DFT results

compound; symmetry; theory; mean atomic volume [Å^3/atom]; experimental value
ordered CdTe0.25Se0.75; No. 215; r2SCAN+rVV10; 29.9; -
GaSb-I; -; r²SCAN; 28.8; -
MnGa; No. 141; PBEsol; 13.3; -
Pb2CrF7; No. 14; r2SCAN+U; 14.3; volume = 14.65 Å³/atom (293 K, diffraction)
BaAg2SiTe4; I222; r2SCAN+rVV10; 31.5; -
Cu3SiO4; P4/n; r2SCANh; 11.8; -
LiInSi2O6 pyroxene; -; r2SCAN+rVV10; 11.2; volume = 11.19 Å³/atom (diffraction)
Fe5CoGa2; Pbam; r²SCAN; 12.1; -
ZnSnF6; R-3; r²SCAN; 13.3; volume = 13.55 Å³/atom (diffraction)
GaRuO4; No. 14; r²SCAN; 10.3; -
Fe6Ti4O15; P-1; r2SCAN+U; 10.5; -
L12 ScIn3; -; r²SCAN; 22.6; volume = 22.18 Å³/atom (diffraction)
Cu5V2O10; No. 2; r2SCAN+U; 12.1; Cu5V2O10 (P21/c): volume = 11.50 Å³/atom (diffraction)
Ca2InSbO6; No. 146; r²SCAN; 12.8; -
Bi3FeO6; No. 36; r2SCAN+U; 15.4; -
LaCo9Si4; No. 140; r²SCAN; 12.4; -
Ti2Co5SiB2; P4/mbm; r²SCAN; 10.2; -
Zr3GeO8; No. 121; r²SCAN; 11.0; volume = 10.91 Å³/atom (diffraction)
Magnéli phase V5O9; No. 2; r2SCAN+U+rVV10; 10.1; volume = 10.09 Å³/atom (diffraction)
Sr2Ta2O7; No. 63; r²SCAN; 14.0; Sr2Ta2O7 (Cmc21): volume = 13.84 Å³/atom (diffraction)
Hg3Ga2S6; R3; r2SCAN+rVV10; 23.9; -
α-AlF3; R-3c; r²SCAN; 10.8; volume = 10.90 Å³/atom (diffraction)
Cu2ZnGeTeS3; No. 8; r²SCAN; 20.5; -
BaCoO2; P3121; r2SCAN+U; 16.8; volume = 16.62 Å³/atom (diffraction)
Li6CoCl8 Suzuki phase; -; r²SCAN; 17.8; volume = 17.99 Å³/atom (diffraction)
CsPr2Ag3Te5; No. 63; r2SCAN+rVV10; 32.2; volume = 32.10 Å³/atom (293 K, diffraction)
BaAu3Ge; P4/nmm; r²SCAN; 23.5; -
spinel AgIn5S8; -; r²SCAN; 23.0; -
K2Mo2O7; No. 2; r2SCAN+U; 16.0; volume = 15.79 Å³/atom (diffraction)
CdIn4Sb4S; Imm2; r²SCAN; 33.1; -
CaTe; No. 216; r2SCAN+rVV10; 43.7; CaTe (Fm-3m): volume = 31.93 Å³/atom (diffraction)
MgNi4O8; R-3m; r2SCAN+U; 10.3; -